| Compound | Symmetry | System | Method | Remark | Result | observed |
|---|---|---|---|---|---|---|
| MgRhPdZn | F-43m | - | GGA-PBEsol | - | electronic density of states near the Fermi level (within about 0.2 eV) 0.304 states/eV per atom; mean magnitude of the group velocity on the Fermi surface 6.652 10⁵ m/s; Hill shear modulus 68.55 GPa; E_VRH 178.4 GPa; elastic stiffness constant C11 210.0 GPa; elastic stiffness constant C12 119.2 GPa | - |
| HfTaNi2Ge4 | P4mm | - | PET-OMat-S (machine-learned potential) | - | enthalpy of formation -0.4 eV atom⁻¹ | - |
| BaNiBr6 | R-3m | - | r²SCAN | - | calculated energy gap 0.0 eV | - |
| Pb3Mg3Se5Te | P3m1 | on the lattice of Cd3Mg3Se5Te | HSE | - | calculated energy gap 1.2 eV | - |
| La3In2 | Immm | - | HSE | - | enthalpy of formation -0.5 eV atom⁻¹ | - |
| TaNO | I41md | +0.75% biaxial strain in the (001) plane | GGA-PBEsol | - | strain energy 1.705 meV atom⁻¹; avg. in-plane stress (+ = tension) 2.817 GPa | - |
| Zn3S2Se | P6_3mc | - | r²SCAN | - | calculated minimum direct band gap 2.182 eV | - |
| Pt2Zn5Au | I4/mmm | - | PET-OMAD-S (machine-learned potential) | - | enthalpy of formation -0.4 eV atom⁻¹ | - |
| MoP (molybdenum monophosphide) | P-6m2 | (11-20) biaxial strain, ε = +1.5% | r²SCAN | without LO-TO splitting | maximum zone-center phonon frequency (no LO-TO splitting) 398 cm^-1 | unstrained MoP (P-6m2): highest zone-centre phonon 409 cm⁻¹ (single crystal, Raman at room temperature) |
| Ga3AlP2Sb2 | P3m1 | under uniaxial strain of -2% in the [11-20] direction | r²SCAN | - | minimum optical phonon frequency ω_min at the Γ point (imaginary modes negative) 42.61 cm^-1 | - |
| LaIr3Cu2 | P6/mmm | - | LDA | - | calculated energy gap 0.0 eV | - |
| Ag2SiTe3 | Imm2 | - | PET-OMat-S (machine-learned potential) | without LO-TO splitting | maximum zone-center phonon frequency (no LO-TO splitting) 338 cm^-1 | - |
| MgCd4S2Se3 | R3m | under uniaxial strain of -4.5% in the [0001] direction | r²SCAN | - | cell parameter a 4.291 Å; lattice parameter c 49.67 Å; density 4.873 g/cm3; nearest-neighbor distance averaged over all atoms 2.558 Å; d_min(Mg–first shell) 2.534 Å; maximum first-shell Mg–neighbour separation r_max 2.538 Å | - |
| Nb2Pd3 | Immm | under uniaxial strain of -3% in the [010] direction | HSEsol+SOC | - | calculated energy gap 0.0 eV | - |
| Cu6Si2N | Fm-3m | - | PET-OMAD-S (machine-learned potential) | - | minimum optical phonon frequency ω_min at the Γ point (imaginary modes negative) 50.94 cm^-1 | - |
| Ti2S | P6_3/mmc | - | GFN1-xTB (tight binding) | - | electronic density of states near the Fermi level (within about 0.2 eV) 2.942 states/eV per atom | - |
| MgHfO3 (magnesium hafnate) | R-3 | - | GGA-PBEsol | - | Hill shear modulus 77.33 GPa; E_VRH 198.9 GPa; elastic stiffness constant C11 295.7 GPa; elastic stiffness constant C12 135.5 GPa; elastic stiffness constant C13 82.00 GPa; elastic stiffness constant C33 230.3 GPa | - |
| BaAlAgGe2 | I-4m2 | - | GGA-PBEsol | without LO-TO splitting | maximum zone-center phonon frequency (no LO-TO splitting) 259 cm^-1 | - |
| LuPd2Sn | Fm-3m | - | r²SCAN | - | density 11.36 g/cm3; nearest-neighbor distance averaged over all atoms 2.886 Å; cell parameter a 6.665 Å; mean distance d_avg of the 8 nearest atoms from the Lu site 2.886 Å | a = 6.644 Å (powder X-ray diffraction) |
| KAg4NBr2 | R-3m | - | r²SCAN | - | density 5.730 g/cm3; nearest-neighbor distance averaged over all atoms 2.600 Å; cell parameter a 4.243 Å; lattice parameter c 35.92 Å; average Ag nearest-neighbor distance 2.354 Å | - |
| Pt3Zn | Cmmm | - | rev-vdW-DF2 | - | mean atomic volume 15 Å³ per atom | Pt3Zn (Pm-3m): volume 14.75 Å³/atom (diffraction) |
| In6GaP7 | R3m | - | r²SCAN50 | - | calculated minimum direct band gap 3.642 eV | - |
| PtAuAgIn | P42/mmc | - | r²SCAN | - | density 14.64 g/cm3; nearest-neighbor distance averaged over all atoms 2.890 Å; cell parameter a 4.178 Å; lattice parameter c 7.989 Å; mean distance d_avg of the 12 nearest atoms from the Pt site 2.911 Å | - |
| NaTlSe2 | R3m | on the lattice of NaInSe2 | GGA-PBEsol | doubtful: the gap is so narrow that the bands may be crossed or inverted | calculated energy gap 0.1 eV | - |